Calculated properties

Task: estimate the rev-vdW-DF2 result for the transition state for diffusion of C into the stepped Ir(211) surface (C areal density 1.4 nm⁻², path endpoints: lowest-energy subsurface sites ≤ 2.15 Å and 2.15–4.3 Å deep).
Answer: vibrational frequency of C in the fixed host (lower of two modes across the path) 803 cm⁻¹ and vibrational frequency of C in the fixed host (higher of two modes across the path) 894 cm⁻¹

Task: estimate the r²SCAN+rVV10 result for layered hexagonal (held flat) GaN with Ca on 25% of the cation sites and Ti on 25% of the cation sites (stress-free, one quasi-random Ga24Ca12Ti12N48 cell).
Answer: volume per cation site 24.72 Å³ and c/a ratio 1.297

Q: What does HSE06 on r²SCAN geometries give for an O atom (bonded to 2 Ga and 1 Zn; 2.93 Å from the defect) at interstitial H (charge -1; as H on metal; nearest metals Ga at 1.6 Å, Zn at 2.0 Å, Ga at 2.8 Å, In at 3.0 Å and Ga at 3.3 Å) in InGaZnO4 (amorphous) (remark: such values missed their lab check; a learned potential made the glass; usually not the lowest form at this charge; includes a lasting rearrangement of the glass; the sign means little, as η is near 1)?
A: The quadrupole coupling C_Q of ¹⁷O is -4.23 MHz.

Q: What does transition-state theory on r²SCAN+rVV10 give for the reaction MoCl5 → MoCl4* + Cl* at a full inhibitor layer of ethanethiol (bound by EtSH → C2H5S* + ½ H2; 5.9 per nm²) on clean molybdenum (110) surface (A = 1.54 nm², P = 10 Pa) (remark: not checked against measurements; each molecule is taken to wait as the bound ion; from a constrained structure, not a true saddle; the adsorbed precursor is ionized, so this holds only at about one per cell; the inhibitors move aside, over an unknown barrier; the product can fall back, so it assumes a further step that takes 1 s; the top may be a constrained point on the way into the layer; with estimated vibrations)?
A: The log10 of the net rate per site in s⁻¹, ignoring competing reactions (250 °C) is -9.3, the log10 of the net rate per site in s⁻¹, ignoring competing reactions (400 °C) is -7.5 and the log10 of the net rate per site in s⁻¹, ignoring competing reactions (550 °C) is -6.3.

Task: estimate the transition-state theory on rev-vdW-DF2//r²SCAN+rVV10 (no better than guessing on published processes) result for the initial uptake of (1-ethyl-1,4-cyclohexadiene)(ethylbenzene)ruthenium after the inhibitor ethanol (100 Pa; a full layer wherever it stays) on bare TiN(100) surface relative to an amorphous Si3N4 surface with NH2 and NH densities of 4.3 and 4.3 nm⁻² (precursor gas at 10 Pa) (remark: this method missed its lab check on sticking probabilities; first steps on ideal surfaces, not a film's selectivity; one patch of a glass that a learned potential made; the limits are for a further step that takes 1 s or no time; the slab has a lower form; this approach missed its lab check on selectivity; uptake on Si3N4 is rough; uptake on TiN(100) may be too low).
Answer: lower limit of log10 of the uptake rate on TiN(100) over that on Si3N4 (150 °C) -56.6, lower limit of log10 of the uptake rate on TiN(100) over that on Si3N4 (250 °C) -45.5, lower limit of log10 of the uptake rate on TiN(100) over that on Si3N4 (350 °C) -38.0, upper limit of log10 of the uptake rate on TiN(100) over that on Si3N4 (150 °C) -50.5, upper limit of log10 of the uptake rate on TiN(100) over that on Si3N4 (250 °C) -41.3 and upper limit of log10 of the uptake rate on TiN(100) over that on Si3N4 (350 °C) -35.0

Q: What does r²SCAN on r²SCAN+rVV10 geometries give for a surface O atom (bonded to Si, and to Hf of the adsorbate; accepting an H bond from N; level with the adsorbate-free surface's top heavy atom) beside intact adsorbed HfCl4 on β-Si3N4(0001) surface with 6.0 OH and 6.0 NH groups per nm² (at a coverage of 0.67/nm²) (remark: the surface is metastable, as it has a lower form; a bond of the surface opens)?
A: The Bader charge of O (ground state) is -1.47 e and the Bader charge of O (with the core hole, counting its charge) is -0.86 e.

Task: estimate the r²SCAN-D4//ωB97X-D3(BJ) result for gaseous InMe3(NH3) (name: amminetrimethylindium) (remark: not checked against measurements).
Answer: vertical ionization energy 8.03 eV and adiabatic ionization energy 7.19 eV

Task: estimate the LC-ωPBE-D3(BJ)/SMD//B3LYP-D4 result for the wet-etch step in which aqueous H3O⁺ hydrolyzes the Si-C bond of a Si(OH)3-C(SiH3)3 cluster representing SiC or SiCO (3 additional explicit water molecules, 1 M etchant, associative mechanism) (remark: this method missed its lab check; the change with temperature is unreliable; probably too high, as the hydronium must stay beside the bond).
Answer: log10 of the Eyring rate per bond in s⁻¹ (80 °C, 1 mol/L of etchant) -16.5 and log10 of the Eyring rate per bond in s⁻¹ (160 °C, 1 mol/L of etchant) -13.1

Task: estimate the rev-vdW-DF2 result for HCHO_ads on ruthenium (10-15).
Answer: shortest bond from adsorbate C to surface Ru 2.12 Å, shortest bond from adsorbate O to surface Ru 1.93 Å, longest C-H bond length within the adsorbate 1.11 Å and C-O bond length within the adsorbate 1.38 Å

Task: estimate the rev-vdW-DF2//r²SCAN+rVV10 result for the etch step (*O)3Si(OH) + HF(g) → (*O)3SiF + H2O(g) (HF replacing OH, with a neighbouring group of the surface as the proton's relay) on amorphous SiO2 with an OH coverage of 4.1 nm⁻² (Si site with initial Si–O bond lengths of 1.60, 1.63, 1.64 and 1.64 Å, cell area 1.45 nm²) (remark: not checked against measurements; one patch of a glass that a learned potential made; one site of one small amorphous model; the surface is metastable, as it has a lower form).
Answer: adsorption energy before reaction (negative if bound) -0.53 eV, reaction energy (from the separated reactants to the separated products) -0.30 eV, reaction energy (from the separated reactants to the adsorbed products, before desorption) -0.43 eV and desorption energy of the gaseous product 0.12 eV

Task: estimate the G0W0 from r²SCAN + r²SCAN relaxation energies result for a B atom occupying a N lattice site in monoclinic YAl3N4 (Cm) (chemically ordered alloy, host site 2a with 2 Al/2 Y coordination, d_avg = 1.99 Å) (remark: an unsure finite-size correction; the host's gap may be too narrow; not converged with the cell's size; not checked against measurements).
Answer: transition level above valence band (+5/+4) 0.64 eV and transition level above valence band (+4/+2) 0.88 eV

Task: estimate the HSE06-D3(BJ)//r²SCAN+rVV10 result for the reaction Hf(C2H5)* + F* + C2H6(g) → Hf(C2H5)2* + HF(g) at a top Hf atom (originally bonded to 5 F and 1 O) on amorphous HfO2 with 6.7 F per nm² (1.19 nm² cell) (remark: not checked against measurements; a state may be metastable; one patch of a glass that a learned potential made; the surface is metastable, as it has a lower form).
Answer: reaction energy of the ligand's uptake 2.55 eV

Task: estimate the RPBE result for AuCu3-type YTl3 (Pm-3m).
Answer: lattice constant a 4.852 Å
In experiments on YTl3 (Pm-3m), a = 4.68 Å (diffraction).

Task: estimate the hybrid DFT (HSE06) result for a vacant Ca site complexed with a vacant F site in fluorite calcium fluoride (lowest formation energy configuration for each q) (remark: not checked against measurements).
Answer: transition level above valence band (-1/-2) 8.90 eV

Q: What does B3LYP-D4/C-PCM give for the second transition state in the aqueous cleavage of the Si-N bond of Si(NHSiH3)3-NH2 (a cluster model of silicon nitride) by HF with acetic acid (3 further explicit waters, etchant at 1 mol/L, its parts already together, associative path; at this point: Si-N breaks)?
A: The Si-N distance (bond to the leaving group) is 2.697 Å and the magnitude of the imaginary frequency is 108 cm-1.

Q: What does DFT-PBEsol give for wurtzite GaN with Mg on 16.7% of the cation sites and Ta on 8.33% of the cation sites (stress-free, one quasi-random Ga36Mg8Ta4N48 cell) (remark: not checked against measurements)?
A: The lattice constant a is 3.237 Å and the lattice constant c is 5.215 Å.

Q: What does LAK ΔSCF on r²SCAN geometries give for a Hf atom (bonded to 6 O at 1.95 to 2.26 Å; 3.1 Å into the amorphous HfO2 from the electrode's outer plane) in a stack of amorphous HfO2 sandwiched between Ti3AlC(001) electrodes (remark: atoms' shifts narrowly missed their lab check; one small model of the interface; the stack's own moments are left out; a final state screened by an electron from the metal, up to 1 eV under the poorly screened one; the oxide's binding energies are probably too high)?
A: The difference of the Hf 4f binding energy from that of gaseous HfF4 (the solid's counted from the Fermi level, and the gas's from the vacuum level) is -8.02 eV.

Q: What does ωB97M-V//ωB97X-D3(BJ) give for the gas-phase dissociation InCl2(OEt) → InCl2 + OEt (remark: not checked against measurements; a structure keeps a stray imaginary mode)?
A: The bond dissociation energy at 0 K is 2.86 eV.

Task: estimate the PBEsol + Boltzmann transport result for tetragonal MgPd5P (P4/mmm) (remark: the same calculation in r2SCAN missed its lab check).
Answer: phonon-limited resistivity at 373 K (along a) 17.5 μΩ cm, phonon-limited resistivity at 373 K (along c) 11.7 μΩ cm and phonon-limited resistivity at 373 K (averaged over directions) 15.0 μΩ cm

Q: What does transition-state theory on rev-vdW-DF2//r²SCAN+rVV10 give for the reaction [C2H3O2]* + MoCl5 → Cl* + [C2H3O2]MoCl4* at a full inhibitor layer of acetic acid (bound by AcOH → C2H3O2* + ½ H2; 7.2 per nm²) on bare Pt(111) (1.67 nm² cell, gas at 10 Pa) (remark: not checked against measurements; a product has no bond to the surface, and might desorb; an unconfirmed saddle; each molecule is taken to wait as the bound ion; with estimated vibrations)?
A: The log10 of the reverse rate constant in s⁻¹ (400 °C) is -8.7.

Task: estimate the r²SCAN + transition-state theory with a kT/h prefactor result for an O vacancy near the interface of SiO2 on Si(001) (0.0 Å into the Si from interface 1, total charge 0, reaction: Si-Si + HF → Si-F + H-Si) (remark: one path at one site in one model; an end point may not be fully relaxed; more than one step, with one saddle converged; the path dips below its start; the reactants have a lower arrangement; not checked against measurements).
Answer: log10 of the zero-point-corrected forward rate per second (at 125 °C) -3.1 and log10 of the zero-point-corrected forward rate per second (at 400 °C) 3.7

Task: estimate the ωB97M-V//ωB97X-D3(BJ) result for the gas-phase dissociation CF3CH=CF2⁺ → CF3CCF2⁺ (rearranged) + H (parent molecule: 1,1,3,3,3-pentafluoropropene) (remark: not checked against measurements).
Answer: dissociation energy at 0 K 2.13 eV

Q: What does a collision-limit estimate on PBE0-D3(BJ) give for the gas-phase reaction BBr3(PMe3) → BBr3 + PMe3 (remark: not checked against measurements)?
A: The log10 of an upper bound on the high-pressure rate constant in s⁻¹ (200 °C) is 1.0, the log10 of an upper bound on the high-pressure rate constant in s⁻¹ (300 °C) is 4.1 and the log10 of an upper bound on the high-pressure rate constant in s⁻¹ (400 °C) is 6.2.

Q: What does r²SCAN+rVV10 give for tin-doped ZrO2 in the polar Pca2_1 phase, Sn on 25% of cation sites (zero pressure, one Zr24Sn8O64 SQS)?
A: The mean Bader charge of Sn is 2.59 e, the mean Bader charge of Zr is 2.69 e and the mean Bader charge of O is -1.33 e.